Simulation summary

DFT-PBE run on CoCu in Pm-3m, on the lattice of CoPd finished: net magnetization = 0.87 μ_B/atom
DFT-PBEsol run on SnS2, 2D slab finished: me* = 0.37 m0
DFT-PBEsol run on PtNi3Si4 in Cmc21, +1.6% uniaxial strain along [010] finished: density of states within about 0.4 eV of the Fermi energy = 0.313 states/eV per atom
DFT-PBE run on Ta4NiAs in P4/mcc finished: ΔHf = -0.27 eV/atom
DFT-PBE run on Cu5Ni in P-6m2 finished: density of states within about 0.2 eV of the Fermi energy = 0.465 states/eV per atom, spin polarisation of the electronic states near the Fermi level = -6.50 %, max. atomic spin moment ms = 0.140 μ_B
PET-OMat-S (machine-learned potential) run on Ag12Sn3Sb in Pmm2 finished: Voigt–Reuss–Hill shear modulus = 16.82 GPa, VRH Young's modulus = 46.89 GPa
DFT-PBEsol run on LiBiO3 in R-3 finished: computed band gap = 1.23 eV [experiment: LiBiO3 (Pccn): optical gap 1.8 eV (diffuse reflectance)]
DFT-PBEsol run on Ti3MoN2 in Imm2, -2% biaxial strain in the (100) plane finished: mean atomic volume = 11.9 Å^3/atom
WC run on ZnAl2S4, 2D slab (remark: doubtful) finished: workfunction = 3.18 eV
DFT-r2SCAN run on IrPtGeSi in Pmn21 (remark: doubtful: it includes the strain energy of another functional's geometry) finished: ΔHf = -0.61 eV/atom
DFT-PBEsol run on ScBiSb2Te6, 2D slab, +0.5% biaxial strain in its plane (remark: doubtful) finished: valence band maximum below the vacuum level = 4.90 eV
PET-OMat-S (machine-learned potential) run on Mg2TiSiO6 in R3, +1.2% uniaxial strain along [11-20] finished: mean atomic volume = 9.6 Å^3/atom
GW (G₀W₀@LDA) run on cubic InP in F-43m, -2.25% uniaxial strain along [110], other dimensions held finished: computed band gap = 1.26 eV [experiment: unstrained InP (zincblende, F-43m): band gap 1.34 eV (300 K, direct)]
MACE-MPA-0 (machine-learned potential) run on Mg3Zr3Tl2 in Amm2 (remark: without LO-TO splitting) finished: highest optical phonon frequency at Γ = 228 cm⁻¹
DFT-PBEsol run on Ni7Ru in Fm-3m (remark: doubtful) finished: net magnetization = 0.47 μ_B/atom
DFT-PBEsol run on ordered Al1.5Ga0.5O3 in R3 finished: computed minimum vertical band gap = 4.860 eV [experiment: Al1.5Ga0.5O3 (alloy, R-3c): band gap 7.88 eV (film, XPS energy-loss onset)]
DFT-PBEsol run on ScGaSb2 in P3m1, on the lattice of AlGaSb2 finished: computed band gap = 0.70 eV
DFT-PBEsol run on ordered Hf0.6Zr0.4N in R-3m finished: density of states within about 0.2 eV of the Fermi energy = 0.324 states/eV per atom
PW91 run on ordered In0.75Ga0.25P0.25As0.75 in R3m, +1.5% uniaxial strain along [11-20] finished: mean atomic volume = 27.9 Å^3/atom
RPBE run on NbVO5 in Cm, -1.2% biaxial strain in the (001) plane finished: me* = 1.59 m0
DFT-PBE run on hexagonal Ni2In in P63/mmc, at 8 GPa finished: lattice parameter a = 4.249 Å, c = 5.155 Å, density ρ = 9.568 g/cm³, average distance from each atom to its closest neighbor = 2.495 Å, d_min(In–first shell) = 2.453 Å, maximum first-shell bond length around indium = 2.771 Å [experiment: Ni2In (NiAs type, P63/mmc) at ambient pressure: a = 4.18, c = 5.15 Å (composition may deviate from nominal)]
PW91 run on alpha-cristobalite SiO2 in P41212, +2% biaxial strain in the (100) plane finished: mean atomic volume = 14.1 Å^3/atom [experiment: unstrained SiO2 (P41212): volume 14.35 Å³/atom (diffraction)]
MACE-MPA-0+D3(BJ) (machine-learned potential) run on ordered Hg0.8Cd0.2Te in Imm2 (remark: without LO-TO splitting) finished: highest optical phonon frequency at Γ = 142 cm⁻¹ [experiment: Hg0.8Cd0.2Te (alloy, F-43m): highest zone-centre phonon 151.5 cm⁻¹ (film, 300 K, far-infrared reflectivity)]
MACE-MPA-0 (machine-learned potential) run on CuZr in Pm-3m, -1.6% uniaxial strain along [110] finished: E_strain = 1.123 meV per atom, σ (uniaxial, tension positive) = -1.242 GPa
DFT-PBEsol run on ordered InGa0.5Al0.5Se3 in P-6m2 finished: mean atomic volume = 24.3 Å^3/atom
AM05 run on CuSn in Pm-3m finished: mean atomic volume = 18.1 Å^3/atom [experiment: CuSn (P63/mmc): volume 19.33 Å³/atom (diffraction)]
PBE+D3(BJ) run on ordered Hf0.5Ti0.5GeO4 in Pmm2 finished: lattice parameter a = 3.069 Å, unit cell dimension b = 3.681 Å, c = 11.88 Å, density ρ = 6.183 g/cm³, average distance from each atom to its closest neighbor = 1.888 Å, d_min(O–first shell) = 1.809 Å
DFT-PBE run on L12 Ag3Au in Pm-3m, on the lattice of Ag3In finished: elastic stiffness coefficient c44 = 29.14 GPa, ν (Hill average) = 0.361, longitudinal acoustic velocity (polycrystalline average) = 2.912 km/s, transverse acoustic velocity vT in polycrystalline form = 1.359 km/s, Debye temperature derived from elastic moduli = 170.7 K
optB88-vdW run on β-NaS in P63/mmc, at 2 GPa finished: computed minimum vertical band gap = 1.153 eV
DFT-PBE run on NaLuS2 in R-3m, +4.5% uniaxial strain along [1-100] finished: mean atomic volume = 22.6 Å^3/atom [experiment: unstrained NaLuS2 (R-3m): volume 21.49 Å³/atom (293 K, diffraction)]
DFT-r2SCAN run on W2Mo in Fmmm, -0.75% uniaxial strain along [010] finished: lattice parameter a = 3.171 Å, unit cell dimension b = 4.442 Å, c = 13.49 Å, density ρ = 16.21 g/cm³, average distance from each atom to its closest neighbor = 2.729 Å, d_min(W–first shell) = 2.729 Å
DFT-PBEsol run on TiSe2 in P42/nmc, on the lattice of ZrSe2 (remark: doubtful) finished: density of states within about 0.2 eV of the Fermi energy = 0.306 states/eV per atom